crystal, symmetry, case, functional, remark, result, measured
yttrium(III) telluride (Y₂Te₃), "Fddd, No. 70", (103) surface plane, DFT (r2SCAN), -, E_surf 0.39 J/m2, -
trigonal tellurium, -, -, r²SCAN+rVV10, -, net magnetic moment μ 0.00 μB/atom, -
trirutile zinc antimonate, -, -, hybrid DFT (HSE06), -, computed electronic band gap 2.77 eV, "band gap 3.35 eV (powder, UV-vis diffuse reflectance)"
FeGa₂Se₄, "P4̄2m, No. 111", -, "r²SCAN+DMFT at 600 K with a fixed double counting, paramagnetic", -, largest single-axis instantaneous local moment from dynamical mean-field theory 3.50 Bohr magnetons; maximum single-axis long-lived local moment of the paramagnetic phase from DMFT 3.44 Bohr magnetons, -
ZrIrSi(201) slab, "Pnma, No. 62", -, DFT (r2SCAN), -, work function φ 4.02 eV, -
CrSi2-type HfSn₂, -, -, DFT (r2SCAN), -, shear elastic modulus 62 GPa; Young's modulus E 155 GPa, -
BaNi₂Ga₅, "Immm, No. 71", -, DFT (r2SCAN), -, heat of formation -0.45 eV atom⁻¹, -
L12 Ni₃Cu(221) slab, -, -, DFT (r2SCAN), -, work function φ 4.66 eV, -
AgCdVO₄, "Cmcm, No. 63", -, DFT (r2SCAN), -, computed electronic band gap 2.19 eV, -
LaNiPt₃B, "P6/mmm, No. 191", -, DFT (r2SCAN), -, volume 15.8 Å^3/atom, -
Cu₂GaBS₄, "I4̄, No. 82", -, AFQMC on the volume (with the RPA's size correction), -, B_AFQMC 109.6 GPa; AFQMC atomic volume 16.27 Å^3/atom; relative AFQMC correction to the equilibrium volume 0.1 %, -
alpha-tellurium dioxide, -, -, hybrid DFT (HSE06), -, computed electronic band gap 4.16 eV, optical gap 3.5 eV
ZrRhGa₅, "P4/mmm, No. 123", -, DFT (r2SCAN), -, volume 16.8 Å^3/atom, -
Li₄Fe₃Cr₃Sb₂O₁₆(100) slab, "Cm, No. 8", -, r²SCAN+U, -, E_surf 0.99 J/m2, -
Li₅Zr₃S₈, "R3̄m, No. 166", -, DFT (r2SCAN), -, volume 17.8 Å^3/atom, -
Ba₃(PSe₄)(PO₄), "P1̄, No. 2", -, DFT (r2SCAN), -, computed electronic band gap 1.76 eV, -
Ga₂Al₄O₉, "P3̄c1, No. 165", -, derived from G₀W₀@HSE06, -, Eg(G0W0) − Eg(HSE06) 1.61 eV, -
Ca₃PBr₃(210) slab, "Pm3̄m, No. 221", -, r²SCAN+rVV10, -, E_surf 0.66 J/m2, -
La₃Ni₄Ge₄, "Immm, No. 71", -, derived from r²SCAN and from the RPA on formation and cohesion (on r²SCAN's orbitals), -, RPA formation energy minus that of the density functional 0.039 eV atom⁻¹, -
antifluorite sodium oxide, -, "element: Na, temperature: 600, vacancies: 2", "PET-MAD, by classical dynamics", -, "log10 of the Na tracer diffusion coefficient (or its upper bound) at 600 K with 2% Na vacancies, from MD with a universal interatomic potential -6.47 cm²/s; log σ_ion (or upper bound) for Na from uMLIP MD at T = 600 K and 2% Na-site vacancy concentration -1.15 S/cm; activation energy of sodium self-diffusion with 2% vacancies on the sodium sublattice from molecular dynamics with a universal machine-learning interatomic potential 0.24 eV", -
BaMnC, "P4/nmm, No. 129", -, r²SCAN+rVV10, -, net magnetic moment μ 0.00 μB/atom, -
Ti₃Pd₂, "P4/mmm, No. 123", -, DFT (r2SCAN), -, mass density 7.49 g/cm³; E_hull (compound itself excluded from the hull) 57 meV atom⁻¹; cohesive energy 4.89 eV atom⁻¹; total DOS at the Fermi energy 0.90 per eV per atom, -
Ag₂BeSnSe₄, "I4̄, No. 82", -, DFT (r2SCAN), -, mass density 5.59 g/cm³; E_hull (compound itself excluded from the hull) 1 meV atom⁻¹; cohesive energy 3.32 eV atom⁻¹, -
full-Heusler Co₂FeSn, -, -, PBEsol+DMFT at 600 K with a fixed double counting, -, "magnetic-ion character at the poorer band edge in DMFT, set to 0 if gapless or if a wide band determines the gap 0.00 %; site-averaged persistent magnetic moment μ_Fe in DMFT 2.64 Bohr magnetons", -
Fe2CuSn2, Pmma, -, DFT (r2SCAN), -, mass density 8.35 g/cm³; E_hull (compound itself excluded from the hull) 115 meV atom⁻¹; cohesive energy 3.83 eV atom⁻¹; total DOS at the Fermi energy 0.33 per eV per atom, -
Ti₂VO₄, "Cc, No. 9", -, hybrid DFT (HSE06), -, Young's modulus calculated with HSE06 117 GPa; shear elastic modulus 43 GPa; bulk modulus B 151 GPa; smallest directional shear modulus 18.6 GPa, -
Mg₄TeS₃, "Pm3̄m, No. 221", -, DFT (r2SCAN), -, heat of formation -1.38 eV atom⁻¹, -
PtSi₃P₂(1̄11) slab, "P1, No. 1", -, DFT (r2SCAN), may be polar, E_surf 1.39 J/m2, -
PtAs2, C2/c, (100) surface, DFT (r2SCAN), -, E_surf 0.83 J/m2, -
NiFeS₄, "P2₁/c, No. 14", -, "PBEsol+DMFT at 600 K with a fixed double counting, paramagnetic", -, paramagnetic DMFT band gap 0.0 eV; m*/m_band (DMFT) 2.05; γ_DMFT per f.u. 18.6 mJ/(mol K²); largest single-axis instantaneous local moment from dynamical mean-field theory 1.50 Bohr magnetons; maximum single-axis long-lived local moment of the paramagnetic phase from DMFT 0.61 Bohr magnetons, -
Zr₃Pd₄Bi₄, "P4̄3m, No. 215", -, DFT (r2SCAN), -, "computed smallest direct band-gap energy Eg,dir 0.96 eV", -
Co₃Si, "P6₃/mmc, No. 194", -, DFT (PBEsol), -, heat of formation -0.35 eV atom⁻¹, -